We ran DFT (PBEsol) on CoNiSi4 (C2/m) and found that its density of states within about 0.4 eV of the Fermi energy is 0.202 states/eV per atom.
We ran DFT (r2SCAN) on As(Ge) (site 3 of 3) in Ge3Si5 (P3m1) (on 1 of 12 sublattice sites) (remark: doubtful: it includes the strain energy of another functional's geometry) and found that its ΔE_sub is 0.39 eV.
Experiment gives bulk Li3Bi (Fm-3m) a band gap of 0.7 eV (thermal gap). When a (10-11) slab of trilithium bismuthide (P63/mmc) (11.2 Å thick) is calculated with hybrid DFT (HSE06), the computed Eg is 1.13 eV.
We ran PBE0+D3(BJ) on a (010) slab of GeSiO4 (P21/c) (4.4 Å thick) and found that its computed Eg is 5.58 eV.
When a (100) slab of NiLaBN (P4/nmm) (5.6 Å thick) is calculated with DFT (PBEsol), the work function φ is 2.67 eV.
We ran DFT-LDA on neutral Al(Cd) in Al2CdSc4Mg (R-3m) (32-atom supercell, referenced to the pure elements) and found that its ΔEf is -0.32 eV.
We ran DFT-LDA on Mo2WS3Se3 (Cm) and found that its computed Eg is 0.73 eV.
We ran DFT (PBE) on Ga substituting for Si (8-fold site) in Pt3PdGe2Si2 (Pm) (1 in 8) and found that its density of states within about 0.4 eV of the Fermi energy is 0.254 states/eV per atom.
When an ultrathin sheet of CaFCl (P3m1) (1-layer slab) is calculated with PBE+D3(BJ), the harmonic average of the effective mass of holes over crystal directions is 1.524 mₑ.
When BaTiO3 (Pm-3m) is measured, the volume is 13.14 Å³/atom (298 K, diffraction). When cubic perovskite barium titanium oxide is calculated with DFT (PBEsol), the cell volume per atom is 12.8 Å^3/atom.
We ran Stillinger-Weber (force field) on ZnHg2Te3 (Imm2) and found that its cell volume per atom is 31.8 Å^3/atom.
When a (100) slab of Ga5AsSb4 (Imm2) (4.3 Å thick) is calculated with DFT (PBE), the specific surface energy is 0.37 J/m2.
When the (11-20) surface of Cd2HgZn2S5 (R3m) (6.1 Å film) is calculated with DFT (PBE), the E_vac − E_CBM is 4.26 eV.
When Ga4Se3S (R3m) is calculated with PBE+D3(BJ), the a is 3.738 Å and the cell length c is 47.18 Å.
We ran DFT (PBE) on a (001) slab of pyrite-type palladium diarsenide (12.2 Å thick) and found that its specific surface energy is 0.72 J/m2.
We ran optB88-vdW on BiSnSbTe4 (R3m) (remark: doubtful: the gap is so narrow that the bands may be inverted) and found that its harmonic average of the effective mass of holes over crystal directions is 0.066 mₑ.